First-principles data

| crystal | symmetry | system | theory | remark | result | measured |
|---|---|---|---|---|---|---|
| CaPbS2 | C2/m | - | PET-OMAD-S (machine-learned potential) | - | wavenumber of the lowest-lying optical phonon at the Brillouin zone centre (negative if imaginary) 40.90 cm-1 | - |
| Ca2MgN2 | Cc | - | DFT (r2SCAN) | - | enthalpy of formation -0.86 eV/atom | - |
| Ti3SbGa2N2 | P3m1 | - | MACE-MPA-0 (machine-learned potential) | - | enthalpy of formation -0.84 eV/atom | - |
| alpha-nitrogen | Pa-3 | at 1.5 GPa | SevenNet-0+D3(BJ) (machine-learned potential) | without LO-TO splitting | highest phonon wavenumber at q = 0 (without LO–TO splitting) 2434 cm-1 | N2 (Pa-3) at ambient pressure: highest zone-centre phonon = 2328 cm⁻¹ (Raman) |
| GaAl3As2Bi2 | Cm | - | LAK | doubtful: it includes the strain energy of another functional's geometry | enthalpy of formation -0.16 eV/atom | - |
| CaScNi2As2 | P-3m1 | - | DFT (PBEsol) | - | in-plane ρ0 × λ (⊥ c) 13.33 10⁻¹⁶ Ω m²; ρ0 × λ (∥ c) 33.83 10⁻¹⁶ Ω m²; ν (Hill average) 0.307; vL (polycrystal) 5.185 km/s; transverse elastic wave velocity in the polycrystal 2.737 km/s; Debye characteristic temperature from elastic data 353.7 K | - |
| MgY2HfO6 | R-3 | on the lattice of MgLa2HfO6 | r²SCAN-L | - | computed band gap 4.43 eV | - |
| TiIn3 | I4/mmm | - | HISS | - | C13 44.55 GPa; C33 150.0 GPa; C44 42.04 GPa; ν (Hill average) 0.273; vL (polycrystal) 4.388 km/s; transverse elastic wave velocity in the polycrystal 2.454 km/s | - |
| magnesium dichloride | I-42d | - | DFT (r2SCAN) | doubtful: it relaxed to a cell whose proportions differ from the given one's by over 8% | computed band gap 5.96 eV | MgCl2 (R-3m): band gap = 9.2 eV |
| InTi2Mo | P4/mmm | - | vdW-DF3-opt2 | - | mean density of states in a window of roughly ±0.2 eV centred on EF 0.734 states/eV per atom; avg. Fermi velocity vF 3.111 10⁵ m/s | - |
| LaPdGa | P-6m2 | - | DFT (PBEsol) | - | C13 63.48 GPa; C33 70.90 GPa; C44 22.93 GPa; Drude plasma energy ħω_p averaged over directions 4.754 eV; in-plane Drude plasma frequency 4.976 eV; unscreened plasma frequency along c 4.274 eV | - |
| Z phase (TaCrN) | - | +0.5% biaxial strain in the (100) plane | DFT (r2SCAN) | - | wavenumber of the lowest-lying optical phonon at the Brillouin zone centre (negative if imaginary) 110.4 cm-1 | - |